Simulation summary

[r²SCAN+rVV10] Zr2Te3I (P6_3mc, #186): V/N = 31.1 Å³/atom
[r²SCAN] Cs3LuBr6 (R-3c, #167): V/N = 44.8 Å³/atom
[r²SCAN+rVV10] Cs2HgTe (Fm-3m): V/N = 43.4 Å³/atom
[r²SCAN+rVV10] Ca4PbO5 (P2_1/m, #11), spin-unpolarized: V/N = 14.4 Å³/atom
[r²SCAN+rVV10] SrCuTeO4 (Cc, #9): V/N = 14.7 Å³/atom
[r²SCAN] BaGa2Ge2 (Cmcm, #63): V/N = 24.2 Å³/atom
[r²SCAN] LaSbTe (Pnma, #62): V/N = 31.9 Å³/atom
[r²SCAN+rVV10] KScTe2 (P6_3/mmc, #194): V/N = 32.0 Å³/atom
[r²SCAN+U] Na3LaMn3O3(AsO4)3 (P6_3/m, #176): V/N = 13.2 Å³/atom; vs experiment: volume 13.03 Å³/atom (293 K, diffraction)
[r²SCANh] RaAlGeH (P3m1, #156): V/N = 22.8 Å³/atom
[r²SCAN+rVV10] Na2PdTe2 (C2/m, #12): V/N = 27.4 Å³/atom
[r²SCAN+rVV10] NaCu4As2 (R-3m, #166): V/N = 15.9 Å³/atom
[r²SCAN] yavapaiite (KFe(SO4)2): V/N = 13.8 Å³/atom; vs experiment: volume 13.74 Å³/atom (diffraction)
[r²SCAN+rVV10] PO2 (Cm, #8): V/N = 12.4 Å³/atom
[r²SCAN] GdZnAl (P6_3/mmc, #194): V/N = 21.0 Å³/atom
[r²SCAN] NaFePdF6 (P312, #149): V/N = 13.5 Å³/atom
[r²SCAN] Hf2ReTc3 (R-3m): V/N = 16.8 Å³/atom
[r²SCAN] CsMg2F5 (Imma, #74): V/N = 16.0 Å³/atom
[r²SCAN] KPtTl (P4/nmm): V/N = 28.6 Å³/atom
[r²SCAN+rVV10] Nb7O14I8 (C2/m), no spin: V/N = 23.9 Å³/atom
[r²SCAN+rVV10] AuAlS2 (I-42d, #122): V/N = 20.6 Å³/atom
[r²SCAN+U+rVV10] Cs3NiCl5 (I4/mcm, #140): V/N = 33.3 Å³/atom
[r²SCAN] BaThAt6 (P1, #1), spin-unpolarized: V/N = 55.6 Å³/atom
[r²SCAN+U] Li3Ni2MnO6 (C2, #5): V/N = 8.3 Å³/atom
[r²SCAN] CaCr2P2 (I4/mmm, #139): V/N = 17.3 Å³/atom
[r²SCAN] SrCaMg2Si2 (Pmc2_1, #26): V/N = 24.0 Å³/atom
[r²SCAN+rVV10] CsRbO (C2/m, #12): V/N = 29.8 Å³/atom
[r²SCAN] CaRe2O6 (P21/c): V/N = 11.9 Å³/atom
[GGA-PBE] PbI2 (Pa-3, #205): V/N = 43.2 Å³/atom; vs experiment: PbI2 (R-3m): volume 41.84 Å³/atom (diffraction)
[GGA-PBE] Cs3ScCl6 (Fm-3m, #225): V/N = 38.6 Å³/atom; vs experiment: volume 34.44 Å³/atom (293 K, diffraction)
[r²SCAN] BiTi6S8 (P-6, #174): V/N = 17.9 Å³/atom
[r²SCAN] BaCu2Ge2 (I4/mmm, #139), spin-unpolarized: V/N = 20.1 Å³/atom